| Compound | Symmetry | Case | experiment | Method | Remark | Result |
|---|---|---|---|---|---|---|
| Al2PAs | P-4m2 | at 4 GPa | - | DFT-PBEsol | doubtful | ⟨ε∞⟩ 8.819; long-wavelength refractive index n∞ averaged over polarisation directions 2.970 |
| B5N2P2As | I-4m2, #119 | - | - | GFN1-xTB (tight binding) | - | V/N 9.7 Å³/atom |
| Zr3CuAu5Al3 | Imm2, #44 | - | - | DFT-r2SCAN | - | E_f -0.55 eV atom⁻¹ |
| CdZn2S2Se | I-4m2, #119 | - | - | DFT-PBEsol | - | V/N 22.0 Å³/atom |
| Zn4Cu | I4/mmm, #139 | - | - | DFT-r2SCAN | - | calculated VBM–CBM gap 0.00 eV |
| La6Sn2ON | Fm-3m, #225 | - | - | SevenNet-l3i5 (machine-learned potential) | - | Voigt–Reuss–Hill shear modulus 17.29 GPa; E_VRH 47.55 GPa; maximum phonon frequency at Γ (simulation cell) 300.1 cm⁻¹; alloy formation enthalpy from the Pm-3m parent compounds La3SnO and La3SnN -17.41 meV per atom; ν (Hill average) 0.375; polycrystalline P-wave velocity 3.549 km/s |
| TaMn | Pm-3m, #221 | - | - | vdW-DF | without LO-TO splitting | highest optical phonon frequency at Γ 211 cm⁻¹ |
| V | Im-3m, #229 | - | - | HSE12s+SOC | - | density of states N(E) averaged over approximately EF ± 0.4 eV 1.402 states/eV per atom |
| Mg5ZnO6 | P4/mmm, #123 | - | - | RS-DDH | - | calculated lowest direct band-gap energy E_dir 6.588 eV |
| Heusler Co2MnGa | - | under uniaxial strain of -0.8% in the [110] direction | - | MACE-MPA-0 (machine-learned potential) | - | lowest zone-center optical phonon frequency (negative if imaginary) 205.6 cm⁻¹ |
| LuTaO4 | Cmc2_1, #36 | - | LuTaO4 (P2/c): volume 11.92 Å³/atom (diffraction) | DFT (LDA) | - | V/N 12.7 Å³/atom |
| Y6Co4NiPd | I4/mmm, #139 | under uniaxial strain of -2.4% in the [100] direction | - | HISS | - | magnetic moment 0.20 Bohr magnetons per atom |
| In2GaAlP3Bi | Cm, #8 | - | - | DFT-r2SCAN | doubtful: the gap is so narrow that the bands may be inverted | hole effective mass mh* harmonically averaged over directions 0.094 m_0 |
| Ba4ClF7 | Pm, #6 | - | - | DFT-HSE06 | - | calculated lowest direct band-gap energy E_dir 7.501 eV |
| Cs2Rb2Au2AsP | Pm, #6 | - | - | DFT-r2SCAN | - | average distance from P to its 2 nearest neighbors 2.389 Å; average distance from As to its 2 nearest neighbors 2.513 Å |
| NbS | P-6m2 | +2% biaxial strain in the (10-10) plane | - | DFT-HSE06 | without LO-TO splitting | highest optical phonon frequency at Γ 359 cm⁻¹ |